Calculated properties

formula & symmetry & system & method & remark & calculated band-gap energy [eV] & experiment \\
\hline
(112̄0)-oriented ordered AlAs₀.₈Sb₀.₂ surface & R3m, no. 160 & 8.2 Å film & DFT-r2SCAN & - & 1.18 & - \\
(100)-oriented GaIn₂NAs₂ surface & Imm2, no. 44 & 7.7 Å film & DFT-PBEsol & - & 0.79 & - \\
TiMo2 & Fmmm & (001) surface, 13.1 Å film & DFT (LDA) & - & 0.00 & - \\
HfPdSi (hafnium palladium silicide) & Pnma, no. 62 & (010) facet, 5.8 Å film & DFT-HSE06 & - & 0.00 & - \\
SnGeSTe & Cm & (010) surface, 4.2 Å film & DFT-PBEsol & - & 1.04 & - \\
(112̄0)-oriented rhombohedral NbLiO₃ surface & R3c, no. 161 & 5.2 Å film & DFT-PBE & - & 3.57 & bulk NbLiO3 (R3c): optical gap 3.8 eV (single crystal, onset of fundamental absorption, approximate) \\
RuPtNi₄Si₆ (ruthenium platinum nickel silicide) & I4̄2m, no. 121 & - & DFT (LDA) & - & 0.00 & - \\
ordered V₃Sn₀.₅Si₀.₅ & Pm3̄, no. 200 & - & DFT-PBE & - & 0.00 & - \\
LaYAl2O6 & P4/mmm & - & HSE06@PBE & - & 4.92 & - \\
Ca₄PAsI₂ & C2/m, no. 12 & - & GLLB-SC & - & 3.16 & - \\
(101)-oriented gamma-ZrH surface & - & 8.2 Å film & DFT-PBE & - & 0.00 & - \\
Rb2NaCoF6 & Fm-3m & (110) surface, 6.1 Å film & PBE+U & - & 2.36 & - \\
(110)-oriented fcc Co surface & - & 6.1 Å film & DFT-PBE & - & 0.00 & bulk Co (A1, Fm-3m): band gap 0 eV (metallic, no gap) \\
RbSb₂S₄ & P1̄, no. 2 & - & HSE06@PBE & - & 2.08 & - \\
WMoGeSi3 & Amm2 & (010) surface, 9.2 Å film & DFT-PBE & - & 0.00 & - \\
PbCdTe₂ (lead cadmium telluride) & Pmn2₁, no. 31 & (100) facet, 4.6 Å film & DFT-PBE & - & 1.04 & - \\
WNbCN & P3m1, no. 156 & - & r2SCAN+SOC & - & 0.00 & - \\
(112̄0)-oriented Na₆SiTe surface & P6̄m2, no. 187 & 5.3 Å film & DFT (LDA) & - & 0.00 & - \\
(0001)-oriented hexagonal Na₃Sb surface & P6₃/mmc, no. 194 & 4.8 Å film & DFT-PBE & - & 0.56 & Na3Sb (hexagonal, Na3As type, P63/mmc): band gap 1.1 eV (n-type) \\
ZrNi & - & (001) film, about 8 Å thick, with Si for the outermost Ni & DFT (LDA) & - & 0.00 & - \\
Al2PAs & R3m & (11-20) surface, 4.0 Å film & HSE06@PBE & - & 2.87 & - \\
(100)-oriented ordered Hf₀.₅Zr₀.₅O₂ surface & Pmmn, no. 59 & 3.6 Å film & HSE06@PBE & - & 5.53 & - \\
NbMn intermetallic & - & (010)-oriented slab, about 11 Å thick ({110} on the underlying cubic axes) & DFT-PBE & - & 0.00 & - \\
(010)-oriented AlGa₃As₂P₂ surface & Cm, no. 8 & 5.9 Å film & DFT-PBEsol & - & 0.25 & - \\
Pt2Ni & - & (0001) film, about 13 Å thick ({111} on the underlying cubic axes), with Pd for the outermost Pt & DFT-PBE & - & 0.00 & - \\
Ga5P4As & R3m & (11-20) surface, 5.8 Å film & DFT-PBEsol & - & 0.27 & bulk Ga5P4As (alloy, F-43m): band gap 2.2 eV (300 K) \\
(101̄0)-oriented wurtzite InN surface & P6₃mc, no. 186 & 6.1 Å film & DFT-PBEsol & - & 0.62 & bulk InN (P63mc): band gap 0.7 eV (photoluminescence) \\
ScSbSeTe2 & R3m & sheet, 1 layer & PBE+D3(BJ) & - & 0.84 & - \\
Ge6SiC & P3m1 & (11-20) surface, 9.6 Å film & DFT-PBE & doubtful: the gap is so narrow that the bands may be crossed or inverted & 0.02 & - \\
GeBi2Te4 & R-3m & - & DFT-HSE06 & - & 1.02 & band gap 0.23 eV \\
ScGeBiTe₄ & R3m, no. 160 & - & DFT-HSE06 & - & 1.06 & - \\
(110)-oriented xenotime YPO₄ surface & - & 7.3 Å film & r2SCAN+rVV10 & - & 5.24 & bulk YPO4 (I41/amd): optical gap 8.55 eV (powder, 7 K, exciton peak in VUV luminescence excitation spectrum) \\